Crystal & Symmetry & Case & Theory & Remark & Result & observed \\
\hline
ordered CdI$_{1.5}$Cl$_{0.5}$ & R$\bar{3}$m & - & PBE+D3(BJ) & - & bulk modulus B$_{0}$ 17 GPa & - \\
SnGeSi2O8 & C2 & -1.2% biaxial strain in the (100) plane & rigid-ion Morse (force field) & - & strain energy per atom 0.244 meV/atom; mean in-plane stress σ$_{∥}$ (positive = tensile) -0.157 GPa & - \\
CuNaB$_{2}$Te$_{4}$ & I422 & at p = 2 GPa & DFT-PBEsol & - & density of electronic states g(E) within roughly 0.2 eV on either side of the Fermi level 0.132 states/eV per atom & - \\
HfCr6Ga6 & Immm & - & DFT-PBE & - & net spin moment 0.00 Bohr magnetons per atom & - \\
MgHgSeTe & R3m & -3% uniaxial strain along [1-100] & DFT-PBEsol & without LO-TO splitting & highest Γ-point phonon frequency 255 1/cm & - \\
rock-salt InN & - & - & SCAN & - & mean atomic volume 12.5 Å³/atom & InN (P63mc): volume = 15.39 Å³/atom (diffraction) \\
ordered LiCl$_{0.8}$Br$_{0.2}$ & I4/mmm & at p = 8 GPa & r2SCAN+rVV10 & without LO-TO splitting & highest Γ-point phonon frequency 438 1/cm & LiCl0.8Br0.2 (alloy, Fm-3m): highest zone-centre phonon = 189 cm⁻¹ (film, 295 K, far-infrared transmission minimum) \\
cobalt palladium nickel silicide (CoPdNi$_{2}$Si$_{8}$) & Cm & - & SCAN & - & density of electronic states g(E) within roughly 0.4 eV on either side of the Fermi level 0.193 states/eV per atom & - \\
NdYFe$_{2}$Al$_{2}$ intermetallic & Amm2 & - & DFT-PBE & - & cell length a 8.688 Å; unit cell dimension b 5.461 Å; c-axis length 9.512 Å & - \\
barium tin sulfide (BaSnS$_{3}$) & P6$_{3}$/mmc & - & MACE-MPA-0 (machine-learned potential) & - & lowest zone-centre optic mode frequency (negative when imaginary) -52.44 1/cm & - \\
ScNbNi$_{2}$ intermetallic & Pm & +2.4% [100] uniaxial strain & r2SCAN+rVV10 & - & density of electronic states g(E) within roughly 0.2 eV on either side of the Fermi level 0.670 states/eV per atom; average Fermi velocity 2.203 10⁵ m/s & - \\
indium selenide (InSe) & Pnma & - & DFT (LDA) & - & density of electronic states g(E) within roughly 0.2 eV on either side of the Fermi level 0.263 states/eV per atom; energy difference ΔE with respect to the Pnnm phase 98.46 meV/atom & - \\
lanthanum aluminum germanide (LaAlGe) & I4$_{1}$md & - & DFT-PBEsol & - & mean atomic volume 22.8 Å³/atom & volume = 23.23 Å³/atom (diffraction) \\
Ga$_{2}$SbBr & P$\bar{6}$m2 & - & PET-MAD-S 1.6 (machine-learned potential) & doubtful: it includes the strain energy of another functional's geometry & formation enthalpy -0.15 eV/atom & - \\
ordered MoSe$_{1.5}$S$_{0.5}$ & - & two-dimensional (2D) nanosheet & DFT-PBE & doubtful & ionization potential (IP) 5.61 eV & - \\
Zr3Mn8Al & Cm & - & DFT-PBE & - & cell length a 8.389 Å; unit cell dimension b 4.894 Å; c-axis length 8.121 Å; β (conventional cell) 90.10 deg & - \\
GaIn$_{3}$P$_{2}$As$_{2}$ & P$\bar{4}$m2 & - & DFT-PBEsol & - & cell length a 4.146 Å; c-axis length 23.58 Å; ρ 5.129 g/cc; ⟨d$_{NN}$⟩ 2.523 Å & - \\
Ga$_{3}$N$_{2}$P & P6$_{3}$mc & - & AM05 & - & density of electronic states g(E) within roughly 0.4 eV on either side of the Fermi level 0.064 states/eV per atom & - \\
hcp Co & - & -1% [0001] uniaxial strain & DFT-PBEsol & - & density of electronic states g(E) within roughly 0.2 eV on either side of the Fermi level 0.821 states/eV per atom; average Fermi velocity 3.805 10⁵ m/s; spin polarisation of the electronic states near the Fermi level -59.61 %; largest atomic spin magnetic moment 1.563 μB; strain energy per atom 1.340 meV/atom; uniaxial tensile stress (negative in compression) -4.180 GPa & unstrained Co (P63/mmc): ordered moment = 1.71 μB (powder, for Co) \\
SnSiGe2 & P3m1 & - & DFT-PBEsol & - & mean atomic volume 25.8 Å³/atom & - \\
GaCuOSe & R3m & at p = 1.5 GPa & WC & - & calculated band gap 0.00 eV & - \\
iron lead tantalum oxide (FePb$_{2}$TaO$_{6}$) & Fm$\bar{3}$m & -3% [001] uniaxial strain & DFT-PBE & not the ground state & net spin moment 0.50 Bohr magnetons per atom & - \\
CsBrF$_{6}$ & R$\bar{3}$ & - & SevenNet-l3i5 (machine-learned potential) & without LO-TO splitting & highest Γ-point phonon frequency 535 1/cm & highest zone-centre phonon = 562 cm⁻¹ (powder, Raman) \\
Ru$_{2}$CTe & Pmn2$_{1}$ & - & PET-OMAD-S (machine-learned potential) & - & mean atomic volume 15.2 Å³/atom & - \\
Ga$_{4}$NPAs$_{2}$ & I$\bar{4}$ & biaxially strained by -1% in the (001) plane & PET-OMAD-S (machine-learned potential) & - & strain energy per atom 1.540 meV/atom; mean in-plane stress σ$_{∥}$ (positive = tensile) -1.349 GPa & - \\
Hf3ZrN4 & I4/mmm & +2.4% biaxial strain in the (110) plane & DFT-PBE & - & out-of-plane strain normal to (110) -1.610 % & - \\
ZrTiH4 & C2/m & - & DFT-PBEsol & - & mean atomic volume 8.0 Å³/atom & - \\
Pt$_{2}$TiSeTe$_{5}$ & P3m1 & - & DFT-HSE06 & - & net spin moment 0.06 Bohr magnetons per atom & - \\
cadmium tin oxide (CdSnO$_{2}$) & P4/nmm & at p = 1 GPa & r2SCAN+D3(BJ) & - & mean atomic volume 15.5 Å³/atom & - \\
ordered Cs$_{0.5}$Rb$_{0.5}$Cl & P4/mmm & - & DFT-PBE & - & bulk modulus B$_{0}$ 16 GPa & - \\
zirconium niobium oxide (ZrNbO$_{4}$) & R$\bar{3}$m & - & DFT-PBEsol & - & density of electronic states g(E) within roughly 0.2 eV on either side of the Fermi level 0.909 states/eV per atom & - \\
Hf4Zr2C3N3 & Cm & -1.2% biaxial strain in the (010) plane & DFT-PBE & - & first-shell Zr bond distance (max.) 2.363 Å; out-of-plane strain normal to (010) 0.656 % & - \\